Calculated properties

* yttrium ruthenium iodide (Y6RuI10) [P-1, triclinic]: r2SCAN+rVV10 volume 36.8 Å³/atom
* Be(NH3)4Cl2 [Pna21, orthorhombic]: r2SCAN+rVV10 volume 9.5 Å³/atom
* Sc-Zn compound Sc3Zn [P63/mmc, hexagonal]: r2SCAN volume 21.2 Å³/atom
* Sr9Ge3N2 [P-3m1]: r2SCAN volume 29.3 Å³/atom
* ordered Ba0.5Sr0.5F2 [P4/mmm, tetragonal]: r2SCAN volume 18.0 Å³/atom
* Hf-Ir-Al compound HfIr4Al3 [P4/mmm, tetragonal]: r2SCAN volume 14.5 Å³/atom
* Sc4AsS4 [I4/m, tetragonal]: r2SCAN volume 20.2 Å³/atom
* MnWO4 [C2/c]: r2SCAN+U volume 11.9 Å³/atom; vs experiment: MnWO4 (P2/c): volume = 11.58 Å³/atom (diffraction)
* cesium silver silicide (Cs3AgSi4) [Pmmn, orthorhombic]: r2SCAN volume 35.7 Å³/atom
* TiTaMo6 [P4/mmm]: r2SCAN volume 15.8 Å³/atom
* magnesium chromium oxide (MgCr2O6) [C2/m, monoclinic]: r2SCAN+U volume 12.5 Å³/atom
* Cr-Fe-Ir compound CrFeIr6 [P-6m2, hexagonal]: r2SCAN volume 13.7 Å³/atom